{"formula": "Ag4MoTe4", "sg": "I-42m", "xc": "GGA-PBEsol", "volume [Å^3/atom]": 28.0}
{"formula": "orthorhombic ordered Ge₁.₅Si₁.₅C₂", "sg": "No. 44", "xc": "PET-OMat-S (machine-learned potential)", "lowest optical phonon frequency at Γ (imaginary shown as negative) [cm^-1]": 111.4}
{"formula": "tetragonal Ir3 V2 Zn1", "sg": "No. 123", "case": "on the lattice of V2Au3Zn", "xc": "LDA", "electronic density of states near the Fermi level (within about 0.4 eV) [states/eV per atom]": 1.004}
{"formula": "monoclinic Al3 Pd7", "sg": "No. 12", "case": "-2.4% biaxial strain in the (010) plane", "xc": "r²SCAN", "a [Å]": 13.27, "b lattice parameter [Å]": 4.167, "c-axis length [Å]": 5.285, "density ρ [g/cm^3]": 9.710, "average distance from each atom to its closest neighbor [Å]": 2.515, "shortest Al–neighbor distance in the first coordination shell [Å]": 2.490}
{"formula": "tetragonal Mn1 Ni4 Pd3", "sg": "No. 139", "xc": "rVV10", "volume [Å^3/atom]": 13.2}
{"formula": "hexagonal Al1 Sr2 Zn3", "sg": "No. 187", "xc": "GGA-PBEsol", "volume [Å^3/atom]": 24.6}
{"formula": "orthorhombic Cu2 O1", "sg": "No. 74", "experiment": "Cu2 O1 (Pn-3m): volume = 12.96 Å³/atom (diffraction)", "xc": "r²SCAN", "volume [Å^3/atom]": 13.0}
{"formula": "Pd7Ag4", "sg": "C2/m", "xc": "PBEsol+DMFT", "max. long-lived d moment (PM state) [μ_B]": 0.098, "maximum equal-time d-shell moment [μ_B]": 0.667, "effective mass enhancement": 1.155}
{"formula": "tetragonal Mg5 Zr4", "sg": "No. 139", "case": "-2% biaxial strain in the (110) plane", "xc": "r2SCAN+D3(BJ)", "volume [Å^3/atom]": 21.8}
{"formula": "LaRuGe", "sg": "P4/nmm", "xc": "AM05", "volume [Å^3/atom]": 21.4}
{"formula": "tetragonal Cs3 F1 O4", "sg": "No. 139", "case": "at 8 GPa", "xc": "r²SCAN", "a [Å]": 4.031, "c-axis length [Å]": 19.27, "density ρ [g/cm^3]": 5.109, "average distance from each atom to its closest neighbor [Å]": 2.030, "shortest O–neighbor distance in the first coordination shell [Å]": 1.332, "longest O–neighbour distance in the first coordination sphere [Å]": 1.332}
{"formula": "BaLi2GeS4", "sg": "I-4", "xc": "GGA-PBEsol", "relative energy vs. I-42m ordering [meV/atom]": 184.9}
{"formula": "tetragonal Ir4 Mg3 Si1", "sg": "No. 139", "case": "on the lattice of Ir4Zn3Si", "xc": "HSE", "theoretical energy band gap [eV]": 0.00}
{"formula": "P4S3", "sg": "R-3m", "xc": "rev-vdW-DF2", "theoretical energy band gap [eV]": 0.00}
{"formula": "Sc3HfZn4", "sg": "P4/mmm", "xc": "HSE03+SOC", "electronic density of states near the Fermi level (within about 0.2 eV) [states/eV per atom]": 0.606}
{"formula": "MgGeN2", "sg": "R-3m", "xc": "GGA-PBEsol", "hole eff. mass (directional harmonic avg.) [m₀]": 0.694, "G_Hill [GPa]": 152.8, "E_VRH [GPa]": 364.5, "C11 [GPa]": 454.2, "C12 [GPa]": 113.6}